Computed values

We ran GGA-PBE on face-centered cubic lead and found that its polarization-averaged intraband plasma energy is 8.896 eV and its direction-averaged ρλ is 8.537 10⁻¹⁶ Ω m². Measurements on Pb (Fm-3m) find a plasma energy of 7.36 eV (Drude fit by eye to infrared optical constants).
We ran GGA-PBEsol on PdPt [P4/nmm] (m/n superlattice, m = 2, n = 2) and found that its polarization-averaged intraband plasma energy is 7.453 eV, its ab-plane unscreened plasma frequency is 7.533 eV, its ħω_p,c is 7.290 eV, its direction-averaged ρλ is 4.072 10⁻¹⁶ Ω m², its basal-plane ρλ is 3.995 10⁻¹⁶ Ω m² and its bulk resistivity × MFP, c direction is 4.234 10⁻¹⁶ Ω m².
When face-centered cubic palladium is calculated with GGA-PBE, the polarization-averaged intraband plasma energy is 7.032 eV and the direction-averaged ρλ is 4.342 10⁻¹⁶ Ω m². In the lab, Pd (Fm-3m) shows a plasma energy of 5.5 eV.